Calculated properties

1. AgIn2LaBi2 (space group P-3m1): MACE-MPA-0 (machine-learned potential) (remark: without LO-TO splitting) highest Γ-point phonon frequency 113 1/cm
2. Co7Pd2 (space group P-62m): r2SCAN (remark: without LO-TO splitting) highest Γ-point phonon frequency 289 1/cm
3. triclinic C₅₀H₆₀N₄S₂ (space group #2), at a pressure of 4 GPa: rVV10 (remark: doubtful: the cell isn't fully relaxed; without LO-TO splitting) highest Γ-point phonon frequency 3171 1/cm
4. BaSrSbCl (space group R3m): PBEsol (remark: without LO-TO splitting) highest Γ-point phonon frequency 130 1/cm
5. orthorhombic MgSc₃N (space group #65): MACE-MPA-0 (machine-learned potential) (remark: without LO-TO splitting) highest Γ-point phonon frequency 401 1/cm
6. Co3AuSn6 (space group R-3m): PET-OMat-S (machine-learned potential) (remark: without LO-TO splitting) highest Γ-point phonon frequency 198 1/cm
7. C10H8As3O6V (space group C2): rVV10 (remark: without LO-TO splitting) highest Γ-point phonon frequency 3102 1/cm
8. monoclinic Pb₃Hg₂S₂Te₃ (space group #8): PET-OMAD-S (machine-learned potential) (remark: without LO-TO splitting) highest Γ-point phonon frequency 199 1/cm
9. cubic SrIn₃ (space group #221): PET-MAD-S 1.6 (machine-learned potential) (remark: without LO-TO splitting) highest Γ-point phonon frequency 143 1/cm
10. rhombohedral ordered Cs₀.₂₅Rb₀.₇₅GdTe₂ (space group #166): r2SCAN (remark: without LO-TO splitting) highest Γ-point phonon frequency 143 1/cm
11. rhombohedral CaCu₄In₂Sn (space group #166): PBEsol (remark: without LO-TO splitting) highest Γ-point phonon frequency 215 1/cm
12. tetragonal HfNb₃N₂ (space group #99): PBEsol (remark: without LO-TO splitting) highest Γ-point phonon frequency 643 1/cm
13. rhombohedral TaWCo₉Cu (space group #160): EAM (force field) (remark: without LO-TO splitting) highest Γ-point phonon frequency 298 1/cm
14. wurtzite CdO (space group #186), -2% uniaxial deformation along [112̄0]: PET-OMat-S (machine-learned potential) (remark: without LO-TO splitting) highest Γ-point phonon frequency 432 1/cm; vs lab value: unstrained CdO (rocksalt, Fm-3m): highest zone-centre phonon = 262 cm⁻¹ (infrared measurements)
15. L10 FeNi (space group #123), at a pressure of 2 GPa: PBEsol (remark: without LO-TO splitting) highest Γ-point phonon frequency 306 1/cm
16. orthorhombic BaAg₂MnS₄ (space group #23): SevenNet-0 (machine-learned potential) (remark: doubtful: it relaxed to a cell whose proportions differ from the given one's by over 8%; without LO-TO splitting) highest Γ-point phonon frequency 338 1/cm